Calculated properties

compound; space group; method; B_0 [GPa]; expt.
NiPtO3; R-3, rhombohedral; CHGNet 0.3.0 (machine-learned potential); 145; -
LuSc2InN4; P4/mmm; PET-MAD-S 1.6 (machine-learned potential); 186; -
ZrTiVO; Immm, orthorhombic; PET-OMat-S (machine-learned potential); 124; -
Zn2ZrTiO6; R3; DFT (PBEsol); 193; -
NiSi; Pmmn; DFT (PBEsol); 190; bulk modulus = 162 GPa (powder, 300 K, diamond anvil cell XRD to 44 GPa)
Mo2RhNi; I4/mmm, tetragonal; PET-OMat-S (machine-learned potential); 242; -
rhombohedral aluminium trifluoride; -; DFT (PBEsol); 40; bulk modulus = 53.06 GPa (powder, 295 K, diamond-anvil X-ray diffraction)
Ta2NbSiC4; P3m1, trigonal; DFT (PBEsol); 213; -
CaPtCuGe2; I-4m2, tetragonal; DFT (PBEsol); 98; -
La2Al2Se; R-3m, rhombohedral; PET-MAD-S 1.6 (machine-learned potential); 61; -
ordered Zn0.25Hg0.75S0.5Se0.5; C2, monoclinic; DFT (PBEsol); 59; -
KInO2; P6_3/mmc, hexagonal; PET-OMAD-S (machine-learned potential); 92; -